hafnium nitride iodide, 2D slab | HSEsol | CBM depth below vacuum: 3.83 eV
defect chalcopyrite Al2HgS4, constrained to the HgGa2S4 lattice | PBEsol | calculated band gap: 2.15 eV
GaInS6Sc2 (space group P-6m2) | MACE-MPA-0 (machine-learned potential) | lowest zone-center optical phonon frequency (negative if imaginary): -149.6 cm-1
rock-salt CsH (space group Fm-3m) | PBE | average volume per atom: 33.3 Å³ per atom; vs experiment: volume 32.40 Å³/atom (diffraction)
ZB indium phosphide, -3% biaxial strain parallel to (001) | Vashishta (force field) | ΔE vs. the undeformed cell: 13.69 meV/atom | avg. in-plane stress (+ = tension): -2.711 GPa
GeSi (space group Pmna), -1% biaxial strain parallel to (001) | TASK | calculated direct band gap: 1.152 eV
CoFe3NiPd (space group P4mm) | EAM (force field) (remark: doubtful: it relaxed to a cell whose proportions differ from the given one's by over 8%) | average volume per atom: 12.0 Å³ per atom
BHf4In2O (space group P-3m1) | r2SCAN | DOS at EF: 0.464 states/eV per atom
lead(II) sulfide (space group Fm-3m), constrained to the PbSe lattice | GW (G₀W₀@LDA) | calculated direct band gap: 1.303 eV; vs experiment: unstrained PbS (rocksalt, Fm-3m): smallest direct gap 0.41 eV (300 K)
AgAu2Pt3 (space group C2), +0.8% biaxial strain parallel to (001) | r2SCAN | average volume per atom: 16.4 Å³ per atom
AlInP2 (space group R3m), at a pressure of 8 GPa | PBEsol | lowest zone-center optical phonon frequency (negative if imaginary): 56.99 cm-1
Cd6CrLa6Mg16 (space group Fm-3m) | PBE | maximum spin magnetic moment on a single atom: 3.660 Bohr magnetons
GaInO6Sc2 (space group R3), +1.5% [1-100] uniaxial strain | r2SCAN | unit-cell parameter a: 5.338 Å | lattice constant c: 14.12 Å | calculated density: 5.355 g/cm3 | nearest-neighbor distance averaged over all atoms: 2.022 Å | shortest bond length from Ga to its first coordination sphere: 1.952 Å | maximum first-shell Ga–neighbour separation r_max: 2.112 Å
AgBrClIn (space group Amm2), -1.5% axial strain along [100] at fixed cross-section | rev-vdW-DF2 | CBM effective mass: 0.39 m_e
C3SiTa2Zr2 (space group R3m) | LDA | density of states N(E) averaged over approximately EF ± 0.2 eV: 0.325 states/eV per atom
bismuth selenochloride (space group Pnma) | r2SCAN | calculated direct band gap: 1.888 eV